{"formula": "CrGaS₃", "sg": "Cmc2₁, no. 36", "xc": "rev-vdW-DF2", "V/N [Å^3/atom]": 19.1}
{"formula": "MgLaSb₂", "sg": "P4/nmm, no. 129", "case": "neutral Va_La, 64-atom simulation cell", "xc": "r²SCAN", "DOS near E_F (about ±0.4 eV) [states/eV per atom]": 0.390}
{"formula": "LuPtAl", "sg": "Pnma, no. 62", "xc": "r2SCAN+SOC", "DOS near E_F (about ±0.4 eV) [states/eV per atom]": 0.423}
{"formula": "Bi₃Se₄", "sg": "R-3m, no. 166", "xc": "LDA", "V/N [Å^3/atom]": 27.4, "measured": "volume = 29.67 Å³/atom (diffraction)"}
{"formula": "CrP₂ (chromium diphosphide)", "sg": "C2/m, no. 12", "case": "(100) slab, 7.1 Å thick", "xc": "r²SCAN", "γ_surf [J m⁻²]": 1.54}
{"formula": "(100) CaFePN surface", "sg": "P4/nmm, no. 129", "case": "3.6 Å thick", "xc": "GGA-PBEsol", "average nearest-neighbor distance [Å]": 1.924, "distance between the top and bottom atomic planes of the slab [Å]": 1.973, "smallest interatomic separation [Å]": 1.626}
{"formula": "(010) Y₂FeNiGe₄ surface", "sg": "Amm2, no. 38", "case": "8.2 Å thick", "xc": "GGA-PBEsol", "DOS near E_F (about ±0.2 eV) [states/eV per atom]": 0.653}
{"formula": "La₂Y₃ScTe₆", "sg": "P-1, no. 2", "case": "neutral Laᵢ, 36-atom supercell, referenced to the pure elements", "xc": "GGA-PBEsol", "energy of formation [eV]": 1.92}
{"formula": "(001) LaFeAl₄ surface", "sg": "Pmma, no. 51", "case": "20.7 Å thick", "xc": "AM05", "workfunction [eV]": 2.61}
{"formula": "ordered InP₀.₃₇₅As₀.₂₅Sb₀.₃₇₅", "sg": "Cm, no. 8", "case": "neutral Va_Sb (site 3 of 3), 48-atom simulation cell", "xc": "AM05", "remark": "doubtful", "total spin magnetic moment of the cell [Bohr magnetons]": 0.124, "largest local magnetic moment (spin contribution) [Bohr magnetons]": 0.014}
{"formula": "Al₈Si", "sg": "I4/mmm, no. 139", "case": "Cd_Al (next to 10 Al and 2 Si), site fraction 1/64", "xc": "LDA", "DOS near E_F (about ±0.4 eV) [states/eV per atom]": 0.401}
{"formula": "TiCoNi₂Si₂", "sg": "P2₁/m, no. 11", "xc": "mBEEF", "remark": "doubtful: it includes the strain energy of another functional's geometry", "enthalpy of formation [eV/atom]": -0.62}
{"formula": "15R-zinc monosulfide", "sg": "R3m, no. 160", "case": "Sb_Zn (site 2 of 5), Sb doping level: 5%", "xc": "BEEF-vdW", "total spin magnetic moment of the cell [Bohr magnetons]": 0.926, "largest local magnetic moment (spin contribution) [Bohr magnetons]": 0.227}
{"formula": "D022 titanium trialuminide", "sg": "I4/mmm, no. 139", "xc": "GGA-PBEsol", "DOS near E_F (about ±0.4 eV) [states/eV per atom]": 0.466}
{"formula": "Ti₂C (dititanium carbide)", "sg": "P-3m1, no. 164", "case": "neutral Va_C, Ti-rich case, periodic cell with 27 atoms", "xc": "rMS-RPBEl", "remark": "doubtful: it includes the strain energy of another functional's geometry", "energy of formation [eV]": 0.54}
{"formula": "Y7Ga3N2", "sg": "P2/m", "case": "Hg substituting for Ga (12-fold site), 1 in 6", "xc": "MS-B86bl", "remark": "doubtful: it includes the strain energy of another functional's geometry", "substitution energy [eV]": -0.13}
{"formula": "Y₂PdGa", "sg": "Fm-3m, no. 225", "case": "La_Y, site fraction 1/16", "xc": "SG4", "DOS near E_F (about ±0.4 eV) [states/eV per atom]": 0.692}
{"formula": "Li₂BaMnV₂O₈", "sg": "P-3, no. 147", "case": "neutral Va_O (5-fold site), 42-atom supercell, referenced to the pure elements", "xc": "LDA", "remark": "doubtful: it includes the strain energy of another functional's geometry", "energy of formation [eV]": 5.84}
{"formula": "zircon-type LuVO4", "sg": "I41/amd", "xc": "r2SCANh+SOC", "calculated maximum bandgap in the neighbourhood of the Fermi energy [eV]": 4.292, "calculated E_gap (HOMO-LUMO) [eV]": 4.292, "measured": "band gap = 3.8 eV (single crystal)"}
{"formula": "RuAsSe", "sg": "P21", "case": "Bi substituting for As (site 1 of 2), 1 in 12", "xc": "r²SCAN", "length of lattice vector a [Å]": 6.155, "lattice parameter b [Å]": 6.125, "lattice parameter c [Å]": 6.242, "average nearest-neighbor distance at the 4-coordinate dopant site [Å]": 2.597, "change in average atomic volume [%]": 1.695}
{"formula": "BaMg2Au", "sg": "Cmcm", "case": "(001) surface, 12.6 Å film", "xc": "PBEsol+D3", "DOS near E_F (about ±0.2 eV) [states/eV per atom]": 0.618}
{"formula": "AgSbS₂ (silver antimony disulfide)", "sg": "P2/c, no. 13", "case": "(001) slab, 10.8 Å thick", "xc": "HSEsol", "ionization potential (IP) [eV]": 5.94}
{"formula": "LiBaBi", "sg": "P6₃/mmc, no. 194", "xc": "vdW-DF-cx", "CBM effective mass [m0]": 0.28}
{"formula": "Ir2RhNiAl4", "sg": "P4mm", "case": "neutral Ir-on-Ni antisite, 32-atom cell, from the pure elements", "xc": "TM", "remark": "doubtful: it includes the strain energy of another functional's geometry", "energy of formation [eV]": -0.54}